- trigonal V2Sn2S7Se (space group P3m1), +1% uniaxial deformation along [11-20]: PET-OMat-S+D3(BJ) (machine-learned potential) mean atomic volume 20.2 Å³ per atom
- monoclinic ZrTi7N8 (space group C2/m), biaxial ε∥ = -1%, (001) plane: PET-OMat-S (machine-learned potential) mean atomic volume 9.8 Å³ per atom
- In6Sn (space group C2/m), -0.75% biaxial strain in the (001) plane: GGA-PBEsol mean atomic volume 25.5 Å³ per atom
- SnSi5C6 (space group P3m1), at 3 GPa: GGA-PBEsol mean atomic volume 11.0 Å³ per atom
- rock-salt YSe (space group Fm-3m): PET-OMAD-S (machine-learned potential) mean atomic volume 23.0 Å³ per atom; vs observed: volume 23.76 Å³/atom (diffraction)
- trigonal Cd2SSe (space group P3m1): revTPSS mean atomic volume 27.4 Å³ per atom
- rhombohedral Hf3Nb2C5 (space group R-3m), biaxial ε∥ = +2.4%, (0001) plane: DFT-LDA mean atomic volume 11.9 Å³ per atom
- rhombohedral antimony (space group R-3m): r2SCAN meta-GGA mean atomic volume 31.5 Å³ per atom; vs observed: volume 30.20 Å³/atom (diffraction)
- Hf2ZrSiO8 (space group Pmm2): GGA-PBE mean atomic volume 10.9 Å³ per atom
- cubic MnFeCoGa (space group F-43m): optB88-vdW mean atomic volume 11.5 Å³ per atom
- orthorhombic TaNbCN (space group Pmm2), +2% uniaxial deformation along [010]: SCAN mean atomic volume 11.3 Å³ per atom
- tetragonal LiLaTi2O6 (space group I-42m): GGA-PBE mean atomic volume 11.5 Å³ per atom
- WMoS4 (space group R3m), +0.75% biaxial strain in the (0001) plane: PET-OMat-S+D3(BJ) (machine-learned potential) mean atomic volume 17.7 Å³ per atom
- trigonal Cd2SeTe (space group P3m1): GGA-PBEsol mean atomic volume 31.2 Å³ per atom
- CuAu-ordered InGaP2 (space group P-4m2): DFT-LDA mean atomic volume 22.4 Å³ per atom
- monoclinic In5AlP6 (space group Cm), +3% uniaxial deformation along [001]: r2SCAN meta-GGA mean atomic volume 25.0 Å³ per atom
- trigonal HfNb5C3Ge3 (space group P3m1): GGA-PBEsol mean atomic volume 16.9 Å³ per atom
- AuIn2Sn2 (space group C2/c): PET-OMat-S (machine-learned potential) mean atomic volume 25.9 Å³ per atom
- Pd2InSb (space group Pmma), -1% biaxial strain in the (010) plane: GGA-PBE mean atomic volume 20.7 Å³ per atom
- monoclinic CoAuC2Se2 (space group Pc): PET-OMat-S (machine-learned potential) mean atomic volume 13.7 Å³ per atom
- ScAlN2 (space group P4/mmm), -1.6% biaxial strain in the (110) plane: r2SCAN meta-GGA mean atomic volume 9.8 Å³ per atom
- cubic platinum (Pt) (space group Fm-3m), biaxial ε∥ = -0.5%, (001) plane: rev-vdW-DF2 mean atomic volume 15.4 Å³ per atom; vs observed: unstrained Pt (Fm-3m): volume 15.08 Å³/atom (diffraction)
- 4H-silicon carbide, +0.5% uniaxial deformation along [0001]: Vashishta (force field) mean atomic volume 10.3 Å³ per atom; vs observed: unstrained SiC (R3m): volume 10.33 Å³/atom (diffraction)
- zinc-blende SiGe: DFT-LDA mean atomic volume 20.8 Å³ per atom
- cubic MnNiAgGe (space group F-43m): PET-OMat-S (machine-learned potential) mean atomic volume 14.5 Å³ per atom
- Hf2TaTiN4 (space group Cmmm): GGA-PBE mean atomic volume 11.0 Å³ per atom
- rhombohedral Cd5S4Te (space group R3m): SevenNet-0 (machine-learned potential) mean atomic volume 28.0 Å³ per atom
- hexagonal ZnCdAsCl (space group P-6m2): PW91 mean atomic volume 25.8 Å³ per atom
- Ag2FBr (space group Amm2), at 4 GPa: AM05 mean atomic volume 17.5 Å³ per atom
- triclinic Cu2Ga2S3Se (space group P1), C2 atomic arrangement with 50% mixed pairs: GGA-PBEsol mean atomic volume 19.0 Å³ per atom
- monoclinic Cd6S3Se2Te (space group Cm), +0.8% uniaxial deformation along [010]: GGA-PBEsol mean atomic volume 27.4 Å³ per atom
- MoP (space group P-6m2): SevenNet-0 (machine-learned potential) mean atomic volume 14.6 Å³ per atom; vs observed: volume 14.35 Å³/atom (diffraction)